DFT results

Q: What does r2SCAN give for Pd (space group Fm-3m)?
A: The average volume per atom is 15.0 Å³/atom.
Experimentally, it has a volume of 14.71 Å³/atom (diffraction).

Task: estimate the PBEsol result for MgGeO3 (magnesium metagermanate) (space group R32, #155) (+2.4% biaxial strain parallel to (0001)).
Answer: average volume per atom 10.0 Å³/atom
In experiments on unstrained MgGeO3 (C2/c), the volume is 10.88 Å³/atom (293 K, diffraction).

Task: estimate the revPBE result for InGaAl2Sb4 (space group Pmm2).
Answer: average volume per atom 32.6 Å³/atom

Q: What does PET-OMAD-S (machine-learned potential) give for ZnSiN2 (space group R3m) (-3% biaxial strain in the (10-10) plane)?
A: The average volume per atom is 10.1 Å³/atom.